DFT results

VCaO₂ (space group I4₁/amd) was studied in r2SCAN+U, where its volume equals 12 Å³/atom.
Within DFT (LDA), AlNi₅P (space group P4/mmm) is found to have a volume of 11 Å³/atom.
Within DFT-r2SCAN, TiNiBi₄PbBaSi₁₂O₃₆ (space group P3) is found to have a volume of 13 Å³/atom.
TiCrN₂ (space group R3̄m) was studied in DFT-r2SCAN, where its volume equals 9 Å³/atom.
Within DFT-r2SCAN, GaIn₂ScO₆ (space group R3) is found to have a volume of 12 Å³/atom.
Within DFT-r2SCAN, Fe4GaB4 (space group Immm) is found to have a volume of 9 Å³/atom.
LuSiO₃ (space group P4₁2₁2) was studied in DFT-r2SCAN, where its volume equals 12 Å³/atom.
LaPt12 (space group I4/mmm) was studied in DFT-r2SCAN, where its volume equals 17 Å³/atom.
Within DFT-r2SCAN, Ba5In4Se3 (space group I4/mmm) is found to have a volume of 36 Å³/atom.
Within DFT-HSE06, CaTa2O6 (space group Pnma) is found to have a volume of 12 Å³/atom. Measurements on CaTa2O6 (Pnma) find a volume of 12.41 Å³/atom (diffraction).
Ir₅Si₄ (space group R3̄m) was studied in DFT-r2SCAN, where its volume equals 14 Å³/atom.
Within DFT-r2SCAN, Cd₄PdMg₅Si₁₀P₂₀ (space group I4̄) is found to have a volume of 21 Å³/atom.